Crystal & Space group & System & Method & Remark & Result & experiment \\
\hline
Nb$_{2}$MoAu & P4/mmm & - & r2SCAN meta-GGA & doubtful & out-of-plane (c-axis) ρλ product 8.298 10⁻¹⁶ Ω m² & - \\
CsNbCl$_{6}$ & R$\bar{3}$ & - & PET-MAD-S 1.6 (machine-learned potential) & - & G$_{VRH}$ 6.56 GPa; Hill-averaged Young's modulus 16.52 GPa; elastic stiffness c11 20.30 GPa; elastic stiffness c12 6.57 GPa; elastic stiffness c13 5.55 GPa; elastic stiffness c33 27.61 GPa & - \\
HfZrN2 & I41/amd & - & SOGGA & - & formation energy from the elements -2.0 eV/atom & - \\
CuPbAsO$_{4}$ & P$\bar{1}$ & (001) plane strained biaxially by +0.75% & r2SCAN meta-GGA & doubtful: a label or description may not fit the structure that was computed & mean electronic dielectric constant ε$_{∞}$ 4.267 & - \\
LuAl & Pm$\bar{3}$m & - & HSEsol & - & mean atomic volume 21 Å³/atom & - \\
AgHg$_{2}$GaSeS$_{3}$ & Cm & - & HSE06 hybrid DFT & - & effective mass of electrons 0.10 m_e & - \\
Ti$_{2}$NbSi$_{2}$ & P4/mbm & - & HSE12 & - & mean atomic volume 15 Å³/atom & - \\
VSnS$_{2}$Se$_{2}$ & P$\bar{3}$m1 & (0001) plane strained biaxially by +1% & OFR2 & - & net magnetic moment μ 0.2 μB/atom & - \\
B$_{3}$N$_{2}$As & I$\bar{4}$m2 & uniaxial [110] strain of +0.75% & r2SCAN meta-GGA & - & min. optical phonon freq. at Γ (imag. as negative) 273.6 1/cm; average κ$_{L}$ at 300 K 85.57 W/(m·K); phonon thermal conductivity κ$_{ph}$ in the plane normal to c at 300 K 100.7 W/(m·K); orientation-averaged phonon thermal conductivity at 300 K for isotopically pure material 88.91 W/(m·K) & - \\
FeB & Cmcm & (001) plane strained biaxially by +1.2% & HSE06 hybrid DFT & doubtful: the cells may be in different spin or electronic states, so their differences needn't come from the stated change & mean atomic volume 9 Å³/atom & unstrained FeB (Pnma): volume 8.23 Å³/atom (300 K, diffraction) \\
CaZn$_{2}$P$_{2}$ & P$\bar{3}$m1 & biaxially strained by +3% in the (0001) plane, cell otherwise fixed & HSE06@PBE & - & theoretical band gap 1.4 eV & - \\
low quartz (SiO$_{2}$) & - & +2.25% shear, axes [1$\bar{1}$00] and [0001] & GGA-PBEsol & without LO-TO splitting & maximum zone-center phonon frequency (no LO-TO splitting) 1140 1/cm & unstrained SiO2 (P3221): highest zone-centre phonon 1157 cm⁻¹ (1.5 K, infrared reflectivity fit) \\
SrSbH & R3m & - & PBEsol+D3 & - & mean atomic volume 25 Å³/atom & - \\
In$_{3}$AlN$_{3}$As & Cm & cell parameters taken from Ga$_{3}$AlN$_{3}$As & GGA-PBEsol & without LO-TO splitting & maximum zone-center phonon frequency (no LO-TO splitting) 859 1/cm & - \\
Ti$_{2}$WMoS$_{2}$Se$_{6}$ & Pmm2 & - & PBEsol+DMFT & - & largest lasting magnetic moment of any d shell in the paramagnetic regime 0.241 μB; highest instantaneous on-site magnetic moment of the d electrons 1.765 μB; mass enhancement factor 1.092 & - \\
Fr2BaSrF6 & Fm-3m & +2% biaxial strain in the (111) plane, other dimensions held & r2SCAN meta-GGA & - & strain energy E$_{s}$ 5.005 meV/atom; mean in-plane stress (negative in compression) 1.606 GPa & - \\